Formula	Symmetry	System	Functional	Remark	Formation energy per atom [eV per atom]	measured
V2GeC MAX phase	-	-	rVV10	-	-0.40	-
AlLa	#63	-	HSE06	-	-0.49	-
Tl6SI4	P4/mnc	-	MS2	-	-0.51	formation enthalpy -595 kJ/mol (at 298 K, by electromotive force measurements)
MgZn2-type Os2Sc	-	-	LAK	-	-0.46	-
CaPtO3	Cmcm	-	revTPSS	-	-1.60	-
C54 TiSi2	Fddd	on the r2SCAN structure	RPA	from hcp Ti	-0.46	formation enthalpy -160 kJ/mol (mass spectrometry)
AlRe2	#139	-	r2SCAN+rVV10	-	-0.29	-
tetragonal PdS	-	-	r2SCAN+D3	-	-0.47	formation enthalpy -75 kJ/mol